Q: What does r²SCAN give for MnAu2 (I4/mmm)?
A: The density of states within about 0.2 eV of the Fermi level is 0.321 states/eV per atom, the mean Fermi velocity is 8.676 10⁵ m/s, the spin polarisation near the Fermi level is -13.20 %, the shear modulus (Hill average) is 33.89 GPa, the Young's modulus (Hill average) is 93.57 GPa and the elastic constant C11 is 139.2 GPa.

Q: What does GGA-PBEsol give for Al4InSb4As (I-4, #82)?
A: The electron effective mass is 0.07 electron masses.

Task: estimate the HISS result for the hafnium aluminum niobium nitride Hf2Al2NbN5 (R-3m, #166).
Answer: theoretical band gap 0.00 eV

Task: estimate the MS2 result for the copper cobalt tin sulfide Cu2CoSnS4 (Fmm2, #42) (-3% axial strain in the [010] direction).
Answer: volume 19.1 Å³ per atom
As measured, unstrained Cu2CoSnS4 (I-42m) has a volume of 19.63 Å³/atom (diffraction).